Q: What does vdW-DF3-opt2 give for CsAuCd2 [R3m, #160]?
A: The magnetic moment is 0.00 μB per atom.

Q: What does hybrid DFT (HSE06) give for CuAu-ordered Ga2AsP [P-4m2, #115]?
A: The magnetic moment is 0.00 μB per atom.

Task: estimate the r²SCAN+U+rVV10 result for Li8Fe4O11 [P1, #1].
Answer: magnetic moment 0.00 μB per atom

Q: What does r²SCAN+U give for NbVO4 [C2/m]?
A: The magnetic moment is 0.00 μB per atom.

In experiments on FePd3 (Pm-3m), the saturation moment per atom is 1.09 μB (experimental moment per formula unit).
Q: What does DFT (r2SCAN) give for L12 FePd3 [Pm-3m]?
A: The magnetic moment is 1.11 μB per atom.

Task: estimate the DFT (r2SCAN) result for LaRhP [I4_1md, #109].
Answer: magnetic moment 0.00 μB per atom

Task: estimate the r²SCAN+rVV10 result for tetragonal perovskite barium metatitanate.
Answer: magnetic moment 0.00 μB per atom

Task: estimate the r²SCAN+rVV10 result for Hf(SO4)2 [Pnma].
Answer: magnetic moment 0.00 μB per atom

Task: estimate the DFT (r2SCAN) result for Ca2RhPtP2 [Pmc21].
Answer: magnetic moment 0.00 μB per atom

Task: estimate the HSE06+D3 result for Bi2SeS2 [R-3m, #166].
Answer: magnetic moment 0.00 μB per atom

Task: estimate the DFT (r2SCAN) result for Ca6N3I2Cl [P-3m1, #164].
Answer: magnetic moment 0.00 μB per atom

Task: estimate the DFT (r2SCAN) result for CaCo2Si2 [I4/mmm, #139].
Answer: magnetic moment 0.00 μB per atom

Q: What does HSE06+D3 give for InGaAsP [R3m, #160]?
A: The magnetic moment is 0.00 μB per atom.

Q: What does r²SCAN+rVV10 give for GeSb4Se4 [P-3m1, #164]?
A: The magnetic moment is 0.00 μB per atom.

Task: estimate the r²SCANh result for InAl3As4 [P-43m].
Answer: magnetic moment 0.00 μB per atom

Task: estimate the DFT (r2SCAN) result for Cu5Si2 [Cmcm, #63].
Answer: magnetic moment 0.00 μB per atom

Q: What does DFT (r2SCAN) give for MgAg3Ga [P2_1/c, #14]?
A: The magnetic moment is 0.00 μB per atom.

Task: estimate the DFT-PBEsol result for Cu3In [P63/mmc].
Answer: magnetic moment 0.00 μB per atom

Q: What does hybrid DFT (HSE06) give for cubic gallium(III) antimonide?
A: The magnetic moment is 0.00 μB per atom.

Q: What does r²SCAN+rVV10 give for SiSe [P21/c]?
A: The magnetic moment is 0.00 μB per atom.

Task: estimate the DFT (r2SCAN) result for ThSc2Co9 [R-3m, #166].
Answer: magnetic moment 0.96 μB per atom

Q: What does DFT (r2SCAN) give for DyNi4P2 [P4_2/mnm, #136] (remark: 4f moments left out)?
A: The magnetic moment is 0.00 μB per atom.

Q: What does hybrid DFT (HSE06) give for K4ZnW3O12 [P-1, #2]?
A: The magnetic moment is 0.00 μB per atom.

Task: estimate the DFT (r2SCAN) result for Nb8TlC4 [C2/m, #12].
Answer: magnetic moment 0.00 μB per atom

Task: estimate the DFT (r2SCAN) result for Zr4CuAs [I422, #97].
Answer: magnetic moment 0.00 μB per atom

Q: What does DFT (r2SCAN) give for Cu6TaNbSe8 [P-4m2, #115]?
A: The magnetic moment is 0.00 μB per atom.

Q: What does r²SCANh give for ScV2O6 [Cm]?
A: The magnetic moment is 0.00 μB per atom.

Task: estimate the DFT (r2SCAN) result for Sr3Zn3Al [C2/m, #12] (remark: the magnetic order is undecided).
Answer: magnetic moment 0.04 μB per atom

Q: What does hybrid DFT (HSE06) give for orthorhombic barium cerium oxide [Pnma, #62]?
A: The magnetic moment is 0.00 μB per atom.

Task: estimate the r²SCANh result for LiMgBN2 [I-4m2, #119].
Answer: magnetic moment 0.00 μB per atom

Q: What does hybrid DFT (HSE06) give for CsCuCdS2 [Cmme, #67]?
A: The magnetic moment is 0.00 μB per atom.

Q: What does DFT (r2SCAN) give for Lu2GeI2 [R-3m, #166]?
A: The magnetic moment is 0.00 μB per atom.